First-principles data

ordered GaSb0.2As0.8 (P21)
functional: r2SCAN+rVV10
K0: 70 GPa

AgCu2VTe4 (P-42m)
functional: DFT (r2SCAN)
mass per unit volume: 5.93 g/cm^3
energy relative to the most stable decomposition products: 13 meV atom⁻¹
E_coh: 3.33 eV per atom

Ba9PbBi16O34 (P1)
functional: DFT (r2SCAN)
mass per unit volume: 7.67 g/cm^3
energy relative to the most stable decomposition products: 79 meV atom⁻¹
E_coh: 4.34 eV per atom

CuPS (Pnma)
functional: DFT (r2SCAN)
formation energy from the elements: -0.3 eV per atom

ThB2C (R-3m)
functional: DFT (r2SCAN)
shear modulus G: 131 GPa
Young's modulus E: 318 GPa

Bi2Al4O9 (Pbam)
functional: HSE06 with spin-orbit coupling where it matters, at 300 K
conduction-band DOS effective mass from HSE06: 0.69 m0

MgAu2Ga(10-11) slab (P63/mmc)
functional: DFT (r2SCAN)
WF: 4.0 eV

La3CuSiTe7 (P63)
functional: DFT (r2SCAN)
formation energy from the elements: -1.3 eV per atom

Mo12Ge11Si13H (Pm), treated as non-magnetic
functional: DFT (r2SCAN)
cell volume per atom: 14 Å3/atom

Ca3Y2S6 (C2/m)
functional: DFT (r2SCAN)
mass per unit volume: 3.03 g/cm^3
energy relative to the most stable decomposition products: 15 meV atom⁻¹
E_coh: 5.35 eV per atom

HfTi2Ga (Cmcm)
functional: DFT (r2SCAN)
site magnetic moment (max.): 0.44 μ_B
magnetic polarization J: 0.00 T
magnitude of the spin polarization at the Fermi level: 0.00 %
energy by which FM order is favored over the best competing order: -6 meV per magnetic atom

Ac3AlO6 (Cmc21)
functional: DFT (r2SCAN)
cell volume per atom: 17 Å3/atom

TlAgF2 (Pnma)
functional: DFT (r2SCAN)
formation energy from the elements: -1.5 eV per atom

alpha-SnS (Pnma)
functional: HSE06 with spin-orbit coupling
calculated band gap: 1.2 eV
lab value: band gap = 1.1 eV

Na3LiZr2O6 (C2/m)
functional: DFT (r2SCAN)
cell volume per atom: 12 Å3/atom

Cs6Pb5InBr18 (P-1)
functional: DFT (r2SCAN)
electronic contribution to the dielectric constant from r2SCAN: 4.14

gadolinite (Y2Be2FeSi2O10)
functional: hybrid DFT (HSE06)
formation energy from the elements: -3.1 eV per atom

Hf3Zr3O10Se2 (Pc)
functional: r2SCAN+rVV10
K0: 161 GPa

Rh2SnAs(111) slab (Pmn21)
functional: r2SCAN+rVV10
surface energy γ: 1.7 J m⁻²

CuIr2O6 (P321)
functional: DFT (r2SCAN)
shear modulus G: 107 GPa
Young's modulus E: 280 GPa

SiO2 (I-42d)
functional: r2SCAN+rVV10
shear modulus G: 31 GPa
Young's modulus E: 68 GPa
lab value: SiO2 (amorphous): Young's modulus = 76 GPa (293 K); SiO2 (amorphous, vitreous): shear modulus = 31 GPa (298 K)

KBiO2 (C2/c)
functional: BEEF-vdW
cell volume per atom: 21 Å3/atom
lab value: volume = 18.92 Å³/atom (diffraction)

Li6AcSb3 (R-3m)
functional: r2SCAN+rVV10
mass per unit volume: 4.88 g/cm^3
energy relative to the most stable decomposition products: 2 meV atom⁻¹
E_coh: 3.09 eV per atom

YInTe2(0001) slab (P63/mmc)
functional: r2SCAN+rVV10
remark: may be polar
surface energy γ: 0.6 J m⁻²

CaZr20Nb6N27 (Fm-3m)
functional: DFT (r2SCAN)
cell volume per atom: 12 Å3/atom

Pt2ThO6 (P-31m), (0001) surface
functional: DFT (r2SCAN)
remark: perhaps lowered by a distortion
surface energy γ: 1.6 J m⁻²

Zr3Ta2N6 (R-3m), (0001) surface
functional: DFT (r2SCAN)
WF: 5.1 eV

ordered Mg0.5Cd0.5S (P41212)
functional: r2SCAN+rVV10
cell volume per atom: 25 Å3/atom

KY4In2N3 (R-3m)
functional: DFT-PBEsol
cell volume per atom: 20 Å3/atom

NiCr2O7 (P21)
functional: r2SCAN+U+rVV10
magnetic moment: 0.0 μB/atom

Mg6Pd5HfBr36 (P321), Li substitutional on Mg (Li(Mg))
functional: the study of a defect (r2SCAN+rVV10, against HSE06's band edges, with one trapped carrier's self-interaction removed)
defect formation energy E_f (EF at midgap, most favorable chemical potentials): 0.85 eV

ilmenite AgBiO3
functional: DFT (r2SCAN)
formation energy from the elements: -0.7 eV per atom